GGA-PBE run on B3AlN2Sb2 in P3m1 finished: volume = 13.8 Å³/atom
r²SCAN run on Pt2Si in I4/mmm finished: volume = 15.4 Å³/atom; vs measured: volume 15.49 Å³/atom (diffraction)
GGA-PBEsol run on In2GaN2As in P3m1 finished: volume = 17.5 Å³/atom
GGA-PBEsol run on Ga5As4Sb in Imm2, +1.5% biaxial strain in the (010) plane finished: volume = 24.3 Å³/atom
GGA-PBEsol run on wurtzite InAs in P63mc finished: volume = 28.2 Å³/atom; vs measured: InAs (F-43m): volume 27.79 Å³/atom (diffraction)
GGA-PBEsol run on tantalum tetratelluride (TaTe4) in P4/mcc, -1.2% biaxial strain in the (001) plane finished: volume = 27.9 Å³/atom; vs measured: unstrained TaTe4 (P4cc): volume 28.89 Å³/atom (diffraction)
PBE+D3(BJ) run on Re2SSeTe2 in P3m1 finished: volume = 20.5 Å³/atom
GGA-PBE run on cobalt (Co) in Fm-3m finished: volume = 11.0 Å³/atom; vs measured: volume 11.13 Å³/atom (291 K, diffraction)
MACE-MPA-0 (machine-learned potential) run on TiFePt3Ni3 in P-4m2 finished: volume = 13.5 Å³/atom
LDA run on Na2NI in P-6m2 finished: volume = 22.2 Å³/atom
SevenNet-l3i5 (machine-learned potential) run on TiWCoAl5 in P4/mmm finished: volume = 14.6 Å³/atom
r²SCAN run on B2NP in P3m1 finished: volume = 8.8 Å³/atom
LDA run on RuFe3Si4 in R3 finished: volume = 11.1 Å³/atom
GGA-PBEsol run on Sr2FeTaO6 in P4/mmm, +0.8% uniaxial strain along [100] (remark: doubtful) finished: volume = 12.4 Å³/atom; vs measured: unstrained Sr2FeTaO6 (P21/c): volume 12.57 Å³/atom (diffraction)
SevenNet-l3i5+D3(BJ) (machine-learned potential) run on Li3AgCl4 in R-3m finished: volume = 17.3 Å³/atom
r²SCAN run on GaAl6P7 in Cm, -1% biaxial strain in the (010) plane finished: volume = 20.2 Å³/atom
RPBE run on AuBiIn in F-43m finished: volume = 28.3 Å³/atom
MACE-MPA-0 (machine-learned potential) run on Sn5Ge3 in Cm, Cm order with 75% unlike pairs finished: volume = 30.4 Å³/atom
GGA-PBEsol run on AlCoO3 in Pm-3m finished: volume = 9.4 Å³/atom
MACE-MPA-0+D3(BJ) (machine-learned potential) run on PbSi7C8 in P3m1 finished: volume = 11.3 Å³/atom
r²SCAN run on SiC in P63/mmc finished: volume = 8.3 Å³/atom; vs measured: SiC (R3m): volume 10.36 Å³/atom (diffraction)
PET-OMat-S+D3(BJ) (machine-learned potential) run on W4Se7Te in Cm, -1.2% biaxial strain in the (100) plane finished: volume = 20.3 Å³/atom
r²SCAN run on famatinite Cu3SbS4 finished: volume = 19.4 Å³/atom; vs measured: volume 19.49 Å³/atom (diffraction)
SevenNet-0 (machine-learned potential) run on praseodymium nitride (PrN) in Fm-3m finished: volume = 17.8 Å³/atom; vs measured: volume 17.07 Å³/atom (diffraction)
PET-MAD-S 1.6 (machine-learned potential) run on LiRh3 in Imm2 finished: volume = 13.2 Å³/atom
PET-MAD-S 1.6 (machine-learned potential) run on Ag5Bi3Sb4 in Pmm2 finished: volume = 25.3 Å³/atom
GGA-PBE run on LiBaAs in P-6m2, -1.2% biaxial strain in the (0001) plane finished: volume = 27.1 Å³/atom
GFN1-xTB (tight binding) run on anatase TiO2 in I41/amd finished: volume = 10.2 Å³/atom; vs measured: volume 11.36 Å³/atom (diffraction)
vdW-DF-cx run on cubic perovskite barium titanate finished: volume = 12.7 Å³/atom; vs measured: volume 13.14 Å³/atom (298 K, diffraction)
optB88-vdW run on WSSe in P-3m1, -1.5% uniaxial strain along [11-20] finished: volume = 19.7 Å³/atom
EAM (force field) run on WMo in Cmmm, +2.4% biaxial strain in the (100) plane finished: volume = 16.3 Å³/atom
LAK run on body-centered cubic niobium, at 16 GPa finished: volume = 17.8 Å³/atom; vs measured: Nb (Im-3m) at ambient pressure: volume 17.98 Å³/atom (diffraction)